Computed values

With DFT (r2SCAN), we obtain for Zr4Tc7Ge6 (zirconium technetium germanide) in Im-3m a volume of 16 Å³ per atom. With r²SCAN+rVV10, we obtain for Zn6In5GaAs6Te6 in P1 a volume of 28 Å³ per atom. Calculations on NaP (sodium monophosphide) in P212121 (non-spin-polarized) with DFT (r2SCAN) yield a volume of 21 Å³ per atom. Measurements on NaP (P212121) find a volume of 21.60 Å³/atom (diffraction). Calculations on CsZr6Te2 in I4/mmm with r²SCAN+rVV10 yield a volume of 26 Å³ per atom. Calculations on Ti3OsSi3 (titanium osmium silicide) in Cmcm with DFT (r2SCAN) yield a volume of 15 Å³ per atom. Calculations on intermetallic ZrTl in Cmcm with DFT (r2SCAN) yield a volume of 23 Å³ per atom. Calculations on Sr6As7N in P1 with r²SCAN+rVV10 yield a volume of 28 Å³ per atom. Calculations on Cu2WMoO8 in P1 with DFT (r2SCAN) yield a volume of 11 Å³ per atom.